Calculated properties

crystal	space group	system	method	remark	result	experiment
Pb<sub>7</sub>SeTe<sub>6</sub>	C2/m, #12	-	PET-OMat-S (machine-learned potential)	without LO-TO splitting	highest zone-center phonon 112 cm⁻¹	-
In<sub>6</sub>AlAs<sub>7</sub>	I-4m2, #119	-4.5% uniaxial strain parallel to [110]	PBEsol	-	mean transverse strain 1.685 %	-
PtNi<sub>3</sub>Al<sub>4</sub>	R3, #146	under an applied pressure of 6 GPa	PBEsol	-	lattice constant a 6.511 Å; lattice constant c 8.023 Å; density 8.101 g/cm³; mean distance to the nearest neighbour 2.398 Å; shortest distance from Pt to its first shell of neighbours 2.463 Å; longest distance from Pt to its first shell of neighbours 2.850 Å	-
SnHfSi<sub>2</sub>O<sub>8</sub>	Cmmm, #65	-	MACE-MPA-0 (machine-learned potential)	-	lowest optical phonon at the zone centre (negative if imaginary) 104.2 cm⁻¹	-
RhPd	R-3m, #166	ε<sub>biax</sub> = +2.25% in the (0001) plane	PBEsol	-	density of states within about 0.2 eV of the Fermi level 1.684 states/eV per atom; mean Fermi velocity 3.275 10⁵ m/s; mean in-plane stress, positive in tension 9.234 GPa	-
CsRbPtI<sub>6</sub>	F-43m, #216	ε<sub>biax</sub> = -0.8% in the (111) plane	AM05	-	electron effective mass 0.36 electron masses	-
ScIn<sub>2</sub>GaO<sub>6</sub>	P-6m2, #187	-	PBE	-	elastic constant C33 243.3 GPa; elastic constant C44 72.50 GPa; Poisson's ratio (Hill average) 0.322; longitudinal speed of sound in a polycrystal 6.488 km/s; transverse speed of sound in a polycrystal 3.327 km/s; elastic Debye temperature 477.0 K	-
TlI	F-43m, #216	-	PBEsol	-	hole mass (harmonic mean over directions) 1.074 m_e	-
hexagonal BN	-	-	revPBE	-	computed smallest direct gap 3.515 eV	BN (hexagonal (layered), P63/mmc): smallest direct gap 6.42 eV (film, 300 K, photocurrent excitation spectroscopy)
SnGeO4	Cmmm	+3.6% shear strain between [001] and [010]	GW (G₀W₀@PBE)	-	computed band gap 2.63 eV	-
Ga2NP	P3m1	-2% biaxial strain in the (0001) plane	revPBE	-	density of states within about 0.2 eV of the Fermi level 0.091 states/eV per atom	-
Bi3SbTe6	Pm	-1.2% uniaxial strain along [100]	optB88-vdW	-	computed smallest direct gap 0.415 eV	-